Computed values

Q: What does DFT-PBEsol give for ordered Sc₀.₆Ga₀.₄N [I4/mmm] ((100) plane strained biaxially by +3%)?
A: The mean atomic volume is 11.1 Å³/atom.

Task: estimate the AM05 result for matlockite (PbFCl) [P4/nmm].
Answer: calculated direct gap Eg,dir 3.379 eV
Measurements on it find a band gap of 5.2 eV (single crystal, reflection spectroscopy).

Q: What does DFT-r2SCAN give for Sn₇C (tin carbide) [Amm2]?
A: The volumetric mass density is 5.841 g cm⁻³, the average distance from each atom to its closest neighbor is 2.535 Å, the lattice parameter a is 4.383 Å, the unit-cell edge length b is 8.804 Å and the c lattice constant is 12.42 Å.

Task: estimate the DFT-PBEsol result for TaTi₂Si₃C₆ [P3m1] (remark: doubtful: the average over energy may be far from the value at the Fermi level itself, and can even change the other way).
Answer: mean density of states in a window of roughly ±0.4 eV centred on EF 0.181 states/eV per atom

Task: estimate the DFT-PBEsol result for TiSiO₄ [F-43m] (at 6 GPa).
Answer: calculated energy gap 4.36 eV

Task: estimate the DFT-PBEsol result for ordered AlP₀.₆As₀.₄ [I-4m2] ((110) plane strained biaxially by -2.25%).
Answer: mean atomic volume 20.9 Å³/atom

Task: estimate the DFT-PBEsol result for magnesioferrite (MgFe₂O₄) (remark: not the ground state).
Answer: volumetric mass density 4.484 g cm⁻³, average distance from each atom to its closest neighbor 1.985 Å, lattice parameter a 8.399 Å and mean bond length between the Fe site and its 6 nearest neighbours 2.015 Å
In the lab, MgFe2O4 (Fd-3m) shows a density of 4.52 g/cm³ (spinel, given as specific gravity) and a = 8.391 Å (spinel, 298 K).

Task: estimate the MACE-MPA-0 (machine-learned potential) result for Sr₂HfNbO₆ (strontium hafnium niobium oxide) [I4/m].
Answer: lowest Γ-point phonon frequency excluding acoustic modes (imaginary reported as negative) -61.03 cm⁻¹